1. tetragonal AlTaO<sub>4</sub> (aluminum orthotantalate) in I4<sub>1</sub>md, tetragonal, temperature: 300: Boltzmann equation in PET-MAD, on a structure that the potential relaxed and DFT didn't isotropic average of the lattice thermal conductivity κ<sub>l</sub> at 300 K from MLP-based BTE calculations 10.40 W/mK, κ<sub>ph</sub> at 300 K along the most thermally conductive direction, from the BTE using a machine learning potential (MLP) 13.15 W/mK, phonon thermal conductivity κ<sub>ph</sub> in the direction where it is lowest, from the Boltzmann equation with an ML potential at 300 K 9.03 W/mK, MLIP-based Boltzmann-transport lattice thermal conductivity anisotropy (highest/lowest direction) at 300 K 1.46, mean phonon thermal conductivity κ<sub>ph</sub> at 300 K for isotopically pure material (Boltzmann transport, machine-learned force field) 10.41 W/mK, phonon ⟨Γ/ω⟩ at 300 K (MLIP, BTE) 1.9 % [experimental value: AlTaO4 (C2/m): thermal conductivity = 3.9 W/(m K) (polycrystal, 94.5% dense, 298 K, laser flash with DSC heat capacity)]
2. orthorhombic CsAgBr<sub>2</sub> in Cmcm, orthorhombic: r2SCAN+rVV10 crystallographic density D<sub>x</sub> 5.03 g/cc, signed distance to the hull of all other phases (positive above) -6 meV per atom, cohesive energy of the solid 2.98 eV atom⁻¹
3. tetragonal Rb<sub>10</sub>Cu<sub>7</sub>Hg<sub>5</sub>Te<sub>20</sub> in P-4m2, tetragonal, wavelength: 555, thickness: 200: r2SCAN, for the best-conducting or the mean polarisation lowest plasmon energy (best-conducting or mean polarization) 1.80 eV
4. trigonal LiCu<sub>3</sub>Zn<sub>2</sub> in P-3m1, trigonal: phonons alone in PBEsol, at 300 K electron mean free path at 300 K 14.0 nm
5. trigonal Na<sub>3</sub>YBi<sub>2</sub> in P-3m1, trigonal: r2SCAN crystallographic density D<sub>x</sub> 5.70 g/cc, signed distance to the hull of all other phases (positive above) 81 meV per atom, cohesive energy of the solid 2.62 eV atom⁻¹
6. tetragonal BaZn<sub>2</sub>Sn<sub>2</sub> in P4/nmm, tetragonal: r2SCAN+rVV10 mean atomic volume 25.1 Å³ per atom [experimental value: volume = 24.92 Å³/atom (diffraction)]
7. MgNi2Sb in Fm-3m: phonons alone in r2SCAN, at 300 K r2SCAN electron mean free path at 300 K 7.1 nm
8. tetragonal LuCoC in P4<sub>2</sub>/mmc, tetragonal: r2SCAN+rVV10 crystallographic density D<sub>x</sub> 9.65 g/cc, electronic DOS g(E<sub>F</sub>) 0.36 per eV per atom
9. orthorhombic HfWSi in Pnma, orthorhombic: r2SCAN crystallographic density D<sub>x</sub> 13.15 g/cc, signed distance to the hull of all other phases (positive above) -34 meV per atom, cohesive energy of the solid 6.99 eV atom⁻¹, electronic DOS g(E<sub>F</sub>) 0.36 per eV per atom
10. orthorhombic RbNaMo<sub>3</sub>O<sub>10</sub> in Pnma, orthorhombic: r2SCAN crystallographic density D<sub>x</sub> 4.12 g/cc, signed distance to the hull of all other phases (positive above) 4 meV per atom, cohesive energy of the solid 5.33 eV atom⁻¹
11. Zr3CCl4 in P3m1: vdW-DF3-opt2 crystallographic density D<sub>x</sub> 4.61 g/cc, signed distance to the hull of all other phases (positive above) 1 meV per atom, electronic DOS g(E<sub>F</sub>) 0.21 per eV per atom
12. Ba3LaCu8P15 in C2/c, temperature: 300: Boltzmann equation in r2SCAN mean relative phonon linewidth at 300 K (r2SCAN) 1.4 %, off-diagonal share of κ<sub>lat</sub> at 300 K with the r2SCAN meta-GGA 6 %
13. orthorhombic Na<sub>3</sub>BO<sub>3</sub> (trisodium orthoborate) in Pnnm, orthorhombic: r2SCAN high-frequency dielectric constant 2.36, minimum optical vibrational frequency -37 cm⁻¹, ω<sub>max</sub>(Γ) with LO–TO splitting 1339 cm⁻¹
14. tetragonal BaPaO<sub>2</sub>N in P4/mbm, tetragonal: r2SCAN enthalpy of formation -2.98 eV atom⁻¹
15. monoclinic Ba<sub>2</sub>Bi<sub>2</sub>O<sub>5</sub> in P2<sub>1</sub>/c, monoclinic: r2SCAN low-frequency dielectric constant 36.8
16. hexagonal YBeB in P-6m2, hexagonal: r2SCAN largest site-resolved magnetic moment 0.11 Bohr magnetons, magnetization 0.09 T, absolute value of the spin polarization at E<sub>F</sub> 34 %, magnetic energy difference ΔE = E<sub>other</sub> − E<sub>FM</sub> (lowest-energy other order) 39 meV per magnetic atom
17. tetragonal SrPbS<sub>2</sub> in P4/mmm, tetragonal: r2SCAN magnetic moment per atom 0.00 μ_B/atom
18. orthorhombic YGaH in Cmcm, orthorhombic: r2SCAN magnetic moment per atom 0.00 μ_B/atom
19. NbO2I in Pnma: r2SCAN+rVV10 minimum optical vibrational frequency 18 cm⁻¹, ω<sub>max</sub>(Γ) with LO–TO splitting 849 cm⁻¹, total hyperbolic bandwidth 434 cm⁻¹, ω<sub>min</sub> of the polar optical modes 78 cm⁻¹
20. monoclinic Zn<sub>2</sub>GaTe<sub>2</sub>Cl<sub>3</sub> in Cm, monoclinic: r2SCAN+rVV10 mean atomic volume 28.2 Å³ per atom
21. trigonal Ba<sub>2</sub>SnI<sub>6</sub> in P-3, trigonal: HSE06 theoretical E<sub>g</sub> (direct) 3.14 eV
22. trigonal HF·H<sub>2</sub>O in P3, trigonal: r2SCAN+rVV10 mean atomic volume 7.7 Å³ per atom [experimental value: H3OF (Pnma): volume = 8.03 Å³/atom (diffraction)]
23. monoclinic Na<sub>3</sub>Pb<sub>2</sub>Cl<sub>7</sub> in C2/m, monoclinic: r2SCAN+rVV10 crystallographic density D<sub>x</sub> 4.15 g/cc, signed distance to the hull of all other phases (positive above) 18 meV per atom, cohesive energy of the solid 3.35 eV atom⁻¹
24. rhombohedral Ti<sub>3</sub>Mo<sub>3</sub>Ge<sub>2</sub> in R32, rhombohedral: r2SCAN+rVV10 maximum plasma frequency over all directions 2.57 eV
25. TlCl in Cmcm: r2SCAN+rVV10 electron effective mass for density of states calculations 0.56 m0, smallest principal value of the conduction-band effective mass tensor 0.31 m0, maximum directional electron effective mass 0.38 m0, vertical energy gap from the conduction band edge to the next band up 0.96 eV, valence-band DOS effective mass 0.89 m0, lowest hole effective mass in any crystal direction 0.37 m0 [experimental value: TlCl (CsCl structure, Pm-3m): hole mass = 0.58 m_e (along parallel, polaron mass, X point); TlCl (phase not stated): electron mass = 0.551 m_e (polaron mass, at 5 K or lower, cyclotron resonance)]
26. CaHg2F4 in I4/mmm: r2SCAN theoretical E<sub>g</sub> (direct) 1.91 eV
27. beta1-NiZn in P4/mmm, element: Zn: PET-OMAD, harmonic (on a structure that the potential relaxed and DFT didn't) lowest Γ-point optical phonon frequency from a machine-learned potential (negative if imaginary) 219 cm⁻¹, ω<sub>max</sub>(Γ) (MLIP, no LO-TO splitting) 264 cm⁻¹, lowest cell-doubling zone-boundary phonon frequency (MLIP, imaginary modes shown as negative) 89 cm⁻¹, most negative phonon frequency (MLIP, 0 if no imaginary modes) 0 cm⁻¹, maximum phonon frequency (machine-learning potential) 279 cm⁻¹, average phonon frequency from a machine-learning interatomic potential 185 cm⁻¹
28. Sr5Ga5Si3H2 in R3m: r2SCAN with the coupling to phonons electronic specific heat coefficient γ calculated with r2SCAN 17.51 mJ/(mol K²)
29. CaB2C2 in P4/mbm: HSE06 theoretical band gap 0.00 eV
30. monoclinic Rb<sub>2</sub>Hg<sub>3</sub>Se<sub>4</sub> in Cm, monoclinic: G0W0 from r2SCAN (with r2SCAN's spin-orbit coupling added) theoretical G0W0+SOC direct band gap 1.68 eV, theoretical offset of the smallest direct gap above the band gap in G0W0 with SOC 0.08 eV
31. orthorhombic FeIr<sub>3</sub> in Cmmm, orthorhombic: r2SCAN majority-minus-minority spin polarisation of the current 0.0 %, lowest Drude plasma frequency in any crystal direction 4.90 eV, maximum plasma frequency over all directions 7.31 eV, bulk resistivity times mean free path, ρ<sub>0λ</sub> 7.9 10⁻¹⁶ Ω m², ρ<sub>0λ</sub> along the optimal transport axis 5.8 10⁻¹⁶ Ω m², resistivity times electron mean free path along the axis where the product is largest 10.6 10⁻¹⁶ Ω m²
32. tetragonal LaScZn<sub>2</sub> in P4/mmm, tetragonal: r2SCAN highest zone-centre vibrational wavenumber excluding the longitudinal-optical (LO) shift 195 cm⁻¹, minimum optical vibrational frequency 88 cm⁻¹, frequency ω for in-phase motion of lanthanum and its periodic copies 75 cm⁻¹